First-principles data

| Formula | Symmetry | System | lab value | Theory | Remark | Result |
|---|---|---|---|---|---|---|
| rhombohedral Sr-Pt-Pd compound Sr2PtPd3 | R-3m | neutral H_i, 24-atom supercell | - | rev-vdW-DF2 | - | density of states N(E) averaged over approximately EF ± 0.4 eV 0.500 states/eV per atom |
| tetragonal Rh-Pd-Sn compound Rh2PdSn | I4/mmm | neutral Vac_Pd, 32-atom supercell | - | DFT (r2SCAN) | - | density of states N(E) averaged over approximately EF ± 0.4 eV 1.016 states/eV per atom |
| tetragonal BaMn2As2O | P4/mmm | neutral Vac_As, 24-atom supercell | - | DFT (PBEsol) | - | density of states N(E) averaged over approximately EF ± 0.4 eV 0.534 states/eV per atom; net spin magnetic moment per cell 0.000 μB; largest local spin magnetic moment μ_spin 3.222 μB |
| BaCaIr2N2 | P-4m2 | neutral Ir interstitial, 24-atom cell | - | TM | - | density of states N(E) averaged over approximately EF ± 0.4 eV 0.329 states/eV per atom |
| tetragonal Hf-Pt-Cu compound HfPt6Cu | P4/mmm | Mn_Cu, substituted fraction x = 1/4 | - | DFT (PBEsol) | - | density of states N(E) averaged over approximately EF ± 0.4 eV 0.750 states/eV per atom; spin polarization near the Fermi level 5.64 %; largest local spin magnetic moment μ_spin 3.797 μB |
| Y3Ni2AuIn3 | P31m | Sc substituting for Y, 1 in 9 | - | DFT (r2SCAN) | - | density of states N(E) averaged over approximately EF ± 0.4 eV 0.584 states/eV per atom |
| CoPt3 | Pm-3m | Sn substituting for Co, 1 in 8 | - | DFT (r2SCAN) | - | density of states N(E) averaged over approximately EF ± 0.4 eV 0.787 states/eV per atom; spin polarization near the Fermi level -14.90 %; net spin magnetic moment per cell 21.15 μB; largest local spin magnetic moment μ_spin 2.299 μB |
| orthorhombic In4AlGaAs2Sb4 | C222 | - | - | mBEEF | - | density of states N(E) averaged over approximately EF ± 0.4 eV 0.405 states/eV per atom |
| Co7Ni2 | P-31m | - | - | DFT (r2SCAN) | - | density of states N(E) averaged over approximately EF ± 0.4 eV 0.928 states/eV per atom; spin polarization near the Fermi level -68.11 %; largest local spin magnetic moment μ_spin 2.018 μB |
| rhombohedral Ca-Rh-Al compound Ca2RhAl3 | R-3m | La_Ca, substituted fraction x = 1/8 | - | hybrid DFT (HSE06) | - | density of states N(E) averaged over approximately EF ± 0.4 eV 0.411 states/eV per atom |
| Ca2IrGaO6 | C2/m | - | - | rMS-RPBEl | - | density of states N(E) averaged over approximately EF ± 0.4 eV 0.391 states/eV per atom; spin polarization near the Fermi level -51.24 %; largest local spin magnetic moment μ_spin 1.071 μB |
| tetragonal U2PN2 | I4/mmm | - | U2PN2 (P-3m1): ordered moment = 1.7 μB (for U, 4 K, neutron diffraction) | hybrid DFT (HSE06) | - | density of states N(E) averaged over approximately EF ± 0.4 eV 0.457 states/eV per atom; spin polarization near the Fermi level 93.96 %; largest local spin magnetic moment μ_spin 1.171 μB |
| Mo3Ir | Pm-3n | Sn substituting for Ir, 1 in 8 | - | hybrid DFT (HSE06) | - | density of states N(E) averaged over approximately EF ± 0.4 eV 0.807 states/eV per atom |
| triclinic Y-Rh-In compound Y3Rh4In7 | P-1 | neutral Y_Rh (9-fold site), 28-atom supercell | - | TASK | - | density of states N(E) averaged over approximately EF ± 0.4 eV 0.442 states/eV per atom |
| monoclinic Mg-In-Ga compound Mg4In3Ga2 | C2/m | neutral In_Mg (next to 1 Ga, 7 In and 4 Mg), 36-atom supercell | - | hybrid DFT (HSE06) | - | density of states N(E) averaged over approximately EF ± 0.4 eV 0.332 states/eV per atom |
| Sc4VRu5 | P4/mmm | neutral Sc-on-Ru antisite (site 2 of 3), 40-atom cell | - | DFT (r2SCAN) | - | density of states N(E) averaged over approximately EF ± 0.4 eV 0.652 states/eV per atom |
| rhombohedral Zr3NO | R-3 | neutral Zr_i, 30-atom supercell | - | DFT (r2SCAN) | - | density of states N(E) averaged over approximately EF ± 0.4 eV 0.410 states/eV per atom |
| TiRuPtAl | P4mm | Mn substituting for Ti, 1 in 8 | - | DFT (PBEsol) | - | density of states N(E) averaged over approximately EF ± 0.4 eV 0.466 states/eV per atom; spin polarization near the Fermi level -0.37 %; net spin magnetic moment per cell 4.858 μB; largest local spin magnetic moment μ_spin 3.748 μB |
| Pd14AuBi | P4/mmm | - | - | hybrid DFT (HSE06) | - | density of states N(E) averaged over approximately EF ± 0.4 eV 0.934 states/eV per atom |
| monoclinic Au-Sn compound AuSn3 | C2 | neutral Vac_Au (site 2 of 3), 32-atom supercell | - | HISS | - | density of states N(E) averaged over approximately EF ± 0.4 eV 0.367 states/eV per atom |
| MoAl5 | R-3c | Ni substituting for Al (next to 9 Al and 3 Mo), 1 in 40 | - | HISS | - | density of states N(E) averaged over approximately EF ± 0.4 eV 0.134 states/eV per atom |
| hexagonal Ti3C2Si | P63/mmc | Nb_Si, substituted fraction x = 1/8 | - | DFT (PBEsol) | - | density of states N(E) averaged over approximately EF ± 0.4 eV 0.356 states/eV per atom |
| trigonal Ti3Ta4NbC4 (titanium tantalum niobium carbide) | P3m1 | Sc_Ti (site 1 of 3), Sc doping level: 16.7% | - | hybrid DFT (HSE06) | - | density of states N(E) averaged over approximately EF ± 0.4 eV 0.465 states/eV per atom |
| tetragonal ordered Cs0.5Rb0.5CdSb | P4mm | Si_Sb (site 1 of 2), substituted fraction x = 1/8 | - | TM | - | density of states N(E) averaged over approximately EF ± 0.4 eV 0.259 states/eV per atom |
| edgarite (Nb3FeS6) | - | - | ordered moment = 3.8 μB (for Fe, 4.2 K) | DFT (r2SCAN) | doubtful: the run may have ended in a false, metastable or unconverged electronic or spin state | density of states N(E) averaged over approximately EF ± 0.4 eV 0.281 states/eV per atom; spin polarization near the Fermi level 49.46 %; largest local spin magnetic moment μ_spin 1.399 μB |
| 1T-platinum(IV) selenide | P-3m1 | Rh_Pt, substituted fraction x = 1/9 | - | rev-vdW-DF2 | - | density of states N(E) averaged over approximately EF ± 0.4 eV 0.253 states/eV per atom |
| trigonal Mg-Pt-Pd-Ga compound Mg3Pt2PdGa3 | P31m | neutral Vac_Ga, 27-atom supercell | - | DFT (r2SCAN) | - | density of states N(E) averaged over approximately EF ± 0.4 eV 0.321 states/eV per atom |
| rock salt cadmium monoxide | - | neutral Li_i, 32-atom supercell | - | DFT (r2SCAN) | - | density of states N(E) averaged over approximately EF ± 0.4 eV 0.035 states/eV per atom |
| rhombohedral Au-Cu compound Au3Cu2 | R-3m | Ag_Au (next to 9 Au and 3 Cu), substituted fraction x = 1/21 | - | DFT (PBEsol) | - | density of states N(E) averaged over approximately EF ± 0.4 eV 0.309 states/eV per atom |
| tetragonal Cs2TcCl4I2 | I4/mmm | - | - | LAK | - | density of states N(E) averaged over approximately EF ± 0.4 eV 0.882 states/eV per atom |
| Hf2Pd9Bi | P4/mmm | neutral Pd vacancy (site 3 of 4), 24-atom cell | - | r2SCAN+SOC | - | density of states N(E) averaged over approximately EF ± 0.4 eV 0.325 states/eV per atom |
| Pd2Au5Zn | Pbam | - | - | rSCAN | - | density of states N(E) averaged over approximately EF ± 0.4 eV 0.262 states/eV per atom |